Simulation summary

trigonal MgCd3S3Se (No. 156)
functional: optB88-vdW
cell volume per atom: 26.3 Å³/atom

B2 CoFe (No. 221), -1.2% biaxial strain in the (110) plane
functional: MEAM (force field)
cell volume per atom: 11.5 Å³/atom
measured: unstrained CoFe (Pm-3m): volume = 11.66 Å³/atom (diffraction)

orthorhombic Ti3Ta2NbFe3Ru3 (No. 35)
functional: GGA-PBEsol
incompressibility: 227 GPa

cubic Sr3SnSe4 (No. 221)
functional: PBE0
computed bandgap: 1.69 eV

tetragonal InHCl (No. 139), at 2 GPa
functional: LDA
cell volume per atom: 19.1 Å³/atom

tetragonal MnAlSi (No. 107)
functional: LDA (VWN)
remark: doubtful
average electron effective mass: 0.97 m_0

hexagonal Zr3NbC2N2 (No. 187)
functional: r²SCAN
cell volume per atom: 12.1 Å³/atom

MgPb4TeS3Se (Cm)
functional: HSE
heat of formation: -0.68 eV atom⁻¹

Ba3Mg3AsN2H3 (R3)
functional: TM
average electron effective mass: 0.52 m_0

orthorhombic Cs3Au2Br (No. 71)
functional: r2SCANh
cell volume per atom: 48.7 Å³/atom

cubic Mg6Al2N (No. 225)
functional: GGA-PBEsol
lowest optical-branch frequency at the BZ center (negative for an imaginary mode): 112.0 cm-1
λ_e-ph: 0.357
electron mean free path λ (300 K): 10.76 nm

orthorhombic GaSe (gallium selenide) (No. 58)
functional: vdW-DF2
computed minimum direct band gap: 1.477 eV
measured: GaSe (mixed γ-ε): smallest direct gap = 2.13 eV (single crystal, 1.5 K, at zone centre, mixed γ-ε stacking, exciton series fit)